Calculated properties

Within RPBE, CdCuO2 (P4/mmm) is found to have a DOS within ~0.2 eV of E$_{F}$ of 0.195 states/eV per atom and an average Fermi velocity of 6.137 10⁵ m/s.
Within PET-OMat-S (machine-learned potential), VCrSe2 (C2/m) (+1.2% uniaxial strain along [010]) (remark: doubtful) is found to have a strain energy of 0.664 meV/atom and a tension-positive uniaxial stress of 0.961 GPa.
CuAu-ordered Ga$_{2}$AsSb (P-4m2, No. 115) (-1.2% biaxial strain parallel to (001)) was studied in DFT-PBEsol, where its cell volume per atom equals 25 Å³ per atom.
Within DFT-PBEsol, yttrium trifluoride (Pm-3m, No. 221) is found to have a bulk modulus K of 78 GPa.
Within SCAN, α-BFO (-4.5% biaxial strain parallel to (0001), zero out-of-plane strain) (remark: not the ground state) is found to have a magnetic moment of 0.9 μB/atom. In experiments on BiFeO3 (perovskite), the saturation moment per atom is 0.01 μB (in a saturating field, 5 K, weak ferromagnetism of canted antiferromagnet, epitaxial film, SQUID magnetometry).
Within DFT-PBEsol, CuIn$_{2}$ (C2/m, No. 12) is found to have an a-axis lattice constant of 5.786 Å, a unit-cell edge length b of 3.236 Å, a length of lattice vector c of 6.363 Å, a mass density of 8.173 g/cm^3, an average nearest-neighbor distance of 2.689 Å and an angle between the a and c axes of the conventional cell of 90.44 °.
Sc$_{2}$In$_{3}$AlN$_{6}$ (Pm, No. 6) ([100] axis strained uniaxially by +1%) was studied in DFT-r2SCAN, where its cell volume per atom equals 12 Å³ per atom.
K$_{5}$AgTe$_{3}$ (P-62m, No. 189) was studied in PET-MAD-S 1.6 (machine-learned potential), where its softest optical mode frequency at q = 0 (negative if unstable) equals 34.08 cm⁻¹.
Within PBEsol+D3(BJ), a two-dimensional structure of Zn$_{2}$PI is found to have an in-plane ⟨Y$_{2D}$⟩ of 58.25 N/m.
AlB$_{5}$Sb$_{6}$ (P-62m, No. 189) was studied in SevenNet-0 (machine-learned potential) (remark: doubtful: it includes the strain energy of another functional's geometry), where its enthalpy of formation equals 0.8 eV per atom.
Pt$_{6}$GeSi$_{2}$ (P-6, No. 174) ([0001] axis strained uniaxially by +2%) was studied in PET-OMat-S (machine-learned potential), where its cell volume per atom equals 15 Å³ per atom.
hafnium titanate (I4$_{1}$/amd, No. 141) was studied in DFT-PBE, where its cell volume per atom equals 12 Å³ per atom.
Within DFT-PBE, InGaAsSb (Cm) (+2% biaxial strain in the (010) plane) is found to have a calculated VBM–CBM gap of 0.0 eV.
Sr$_{3}$SnTiO$_{7}$ (I4mm, No. 107) was studied in DFT-PBEsol, where its mass density equals 5.546 g/cm^3, its average nearest-neighbor distance equals 2.119 Å, its a-axis lattice constant equals 3.987 Å, its length of lattice vector c equals 20.40 Å and its mean Sn-site bond distance (CN = 6) equals 2.020 Å.
MgTe3 (P-421m) (-3% biaxial strain in the (001) plane, other dimensions held) was studied in DFT-PBEsol (remark: without LO-TO splitting), where its maximum zone-center phonon frequency (no LO-TO splitting) equals 267 cm⁻¹.
Within DFT-PBE, Li3WBr6 (Fm-3m) is found to have a calculated VBM–CBM gap of 0.0 eV.
InGaPAs (P3m1, No. 156) was studied in r2SCAN+D3(BJ), where its cell volume per atom equals 24 Å³ per atom.
Li$_{2}$SrTa$_{2}$S$_{7}$ (I4/mmm, No. 139) was studied in DFT-r2SCAN (remark: doubtful: it includes the strain energy of another functional's geometry), where its enthalpy of formation equals -1.3 eV per atom.
Within HSE06@PBE, GeBiSb3Te7 (P3m1) (remark: doubtful: the step to a band edge, which was taken from another method's bands, may not hold here) is found to have a calculated VBM–CBM gap of 0.3 eV.
NaBiZr2O6 (R3) (+2% biaxial strain in the (10-10) plane) was studied in DFT-PBEsol (remark: without LO-TO splitting), where its maximum zone-center phonon frequency (no LO-TO splitting) equals 749 cm⁻¹.
Within DFT-r2SCAN, cubic barium titanium oxide (Pm-3m, No. 221) is found to have a calculated minimum direct energy gap of 2.428 eV. In the lab, it shows a band gap of 3.41 eV (thermal gap from high-temperature equilibrium conductivity (above 600 C), conductivity minimum vs PO2).
lithium aluminum diselenide (R3m, No. 160) was studied in r2SCANh, where its calculated minimum direct energy gap equals 1.934 eV. Measurements on LiAlSe2 (Pna21) find a band gap of 3.6 eV (powder, optical band gap).
WMoS$_{4}$ (P-6m2, No. 187) (+0.75% biaxial strain parallel to (0001)) was studied in GFN1-xTB (tight binding) (remark: doubtful: it relaxed to a cell whose proportions differ from the given one's by over 8%), where its softest optical mode frequency at q = 0 (negative if unstable) equals 22.34 cm⁻¹.
2H-zinc(II) sulfide ([11-20] axis strained uniaxially by -2.4%) was studied in DFT-PBE, where its electron band mass equals 0.18 m_e. As measured, unstrained ZnS (P63mc) has an electron mass of 0.28 m_e (experimental value quoted from Madelung's 1992 compilation).
GeSi$_{5}$C$_{6}$ (P3m1, No. 156) (at the lattice parameters of SnSi$_{5}$C$_{6}$) was studied in HSE06@PBE, where its calculated VBM–CBM gap equals 2.7 eV.
Within DFT-PBEsol, Li2NbAsO6 (R3) (+1.5% uniaxial strain along [0001]) (remark: doubtful) is found to have a hole effective mass m$_{h}$* harmonically averaged over directions of 2.704 m_e.
Within AM05, a two-dimensional structure of indium(II) telluride (uniaxially strained in-plane by +0.5%, normal to a shortest lattice vector) is found to have a CBM depth below vacuum of 3.8 eV.
Within vdW-DF2, anatase-type stannic oxide (I4$_{1}$/amd, No. 141) is found to have an electron band mass of 0.14 m_e. When SnO2 (P42/mnm) is measured, the electron mass is 0.3 m_e (density-of-states).
Within DFT-r2SCAN, Hf$_{3}$Si$_{3}$N$_{8}$ (Imm2, No. 44) (under 8 GPa) (remark: doubtful) is found to have a hole effective mass m$_{h}$* harmonically averaged over directions of 2.185 m_e.
TaNi3 (Pmmn) was studied in SevenNet-0 (machine-learned potential), where its cell volume per atom equals 12 Å³ per atom. In experiments on TaNi3 (Pmmn), the volume is 12.22 Å³/atom (diffraction).
Within RPBE, Zn7MnAs4 (P-42m) (at 1 GPa) is found to have a magnetic moment of 0.2 μB/atom.
Within DFT (LDA), Sc2GaN3 (C2/m) (remark: doubtful: it includes the strain energy of another functional's geometry) is found to have an enthalpy of formation of -1.7 eV per atom.